Computed values

Crystal & Space group & Theory & Volume per atom [A^3/atom] & observed \\
\hline
Cr$_{2}$Ag$_{2}$SbS$_{6}$ & C2/m & HSE & 22.8 & - \\
YScAlInN4 & P2/m & PET-OMat-S+D3(BJ) (machine-learned potential) & 11.6 & - \\
ZnCdSn2As4 & P1 & r²SCAN & 26.8 & - \\
VNiPd$_{6}$ & P4/mmm & HSE & 14.1 & - \\
AsNO & Cc & GGA-PBEsol & 15.2 & - \\
Co$_{8}$BC$_{3}$ & C2/m & MACE-MPA-0 (machine-learned potential) & 9.2 & - \\
ZnMoO4 & C2/c & GGA-PBEsol & 11.3 & ZnMoO4 (P-1): volume 14.27 Å³/atom (diffraction) \\
Ir2Pt2Cu3 & P-1 & PET-OMat-S (machine-learned potential) & 13.9 & - \\